DFT results

| formula | symmetry | functional | volume [Å³ per atom] | observed |
|---|---|---|---|---|
| Li4Fe3Ti3Sb2O16 | P1 | r²SCAN+U | 11 | - |
| CuPt2Zr | P4/mmm | r²SCAN | 16 | - |
| Zr2AlSi | Amm2 | r²SCAN | 19 | - |
| CuFe8Zr3 | R3m | r²SCAN | 14 | - |
| Te2SeO7 | Pmn21 | r²SCAN | 16 | - |
| Bi2HgO5 | Pbca | r²SCAN | 15 | - |
| InN3Ti4 | P63/mmc | r²SCAN | 12 | - |
| strontium oxychloride | P63mc | r²SCAN | 26 | volume 25.33 Å³/atom (293 K, diffraction) |